DFT results

With rVV10, we obtain for C4H3OsO4P in Cc a volume per atom of 14.3 Å³ per atom. With GGA-PBEsol, we obtain for Os3Ba2O8 in C2/m a volume per atom of 14.9 Å³ per atom. With MACE-MPA-0 (machine-learned potential), we obtain for Fe4ReV in F-43m ((001) biaxial strain, ε = -1%) a volume per atom of 11.9 Å³ per atom. Calculations on Pt8Ru in I4/mmm with GGA-PBEsol yield a volume per atom of 14.8 Å³ per atom. Calculations on NbCs2Br4I2 in I4/mmm with r²SCAN yield a volume per atom of 38.6 Å³ per atom. With HSE06, we obtain for ScB4N5 in I-4 a volume per atom of 7.1 Å³ per atom. Calculations on ScSnN2 in P4/mmm with TM yield a volume per atom of 12.6 Å³ per atom. With r²SCAN, we obtain for Zn2PdY3 in P4/mmm (-1.2% [001] uniaxial strain) a volume per atom of 22.1 Å³ per atom. With HSE06, we obtain for Li3TeS3F in R3m a volume per atom of 20.7 Å³ per atom. With optB88-vdW, we obtain for In6N4PAs in P3m1 a volume per atom of 20.0 Å³ per atom. Calculations on Cu2Sc2GeSiSb2 in P-4m2 with GGA-PBEsol yield a volume per atom of 17.7 Å³ per atom. Calculations on SnAg2SiTe4 in P1 with GGA-PBEsol yield a volume per atom of 29.9 Å³ per atom. With GGA-PBEsol, we obtain for Sn2TiWSe8 in C2/m ((001) biaxial strain, ε = -0.5%) a volume per atom of 24.5 Å³ per atom. Calculations on TeSe2 in C2 with rVV10 yield a volume per atom of 29.2 Å³ per atom. Calculations on Mn6Mo3CrV2 in I4mm with r²SCAN yield a volume per atom of 12.3 Å³ per atom. With PET-MAD-S 1.6+D3(BJ) (machine-learned potential), we obtain for TaLi7O6 in R3 ((10-10) biaxial strain, ε = +0.5%) a volume per atom of 9.0 Å³ per atom. Calculations on AuCaAs in P-6m2 with r²SCAN yield a volume per atom of 22.8 Å³ per atom. Calculations on AuNb2C in P63/mmc ((11-20) biaxial strain, ε = +2%) with MACE-MPA-0 (machine-learned potential) yield a volume per atom of 15.5 Å³ per atom. Calculations on C6H3F3 in C2/c (at 3 GPa) with r²SCAN+D3(BJ) yield a volume per atom of 9.1 Å³ per atom. As measured, C6H3F3 (C2/c) at ambient pressure has a volume of 11.65 Å³/atom (233 K, diffraction). Calculations on MgPbS2 in Pmc21 with GGA-PBEsol yield a volume per atom of 26.7 Å³ per atom. With rigid-ion Morse (force field), we obtain for SnO2 in Fd-3m a volume per atom of 15.1 Å³ per atom. Experiment gives SnO2 (P42/mnm) a volume of 11.92 Å³/atom (diffraction). With N12, we obtain for SnHgPb2Te4 in P2/m a volume per atom of 31.9 Å³ per atom. Calculations on PbNS3 in R-3 with rev-vdW-DF2 yield a volume per atom of 20.5 Å³ per atom. Calculations on AuAgMg2O4 in Cmmm with GGA-PBEsol yield a volume per atom of 11.8 Å³ per atom.